First-principles data

## Ta3Nb4Ir6 (R-3m)
PET-OMat-S (machine-learned potential) results
elastic constant C44: 89.78 GPa
Poisson's ratio (Voigt–Reuss–Hill average): 0.295
longitudinal wave speed cL in a polycrystal: 5.060 km/s
vt (polycrystal): 2.727 km/s
Debye characteristic temperature from elastic data: 354.6 K

## C16H22Br6F2N2Sn (P-1)
HSE06+D3(BJ) results
computed min. direct gap: 3.317 eV
experiment: optical gap = 2.58 eV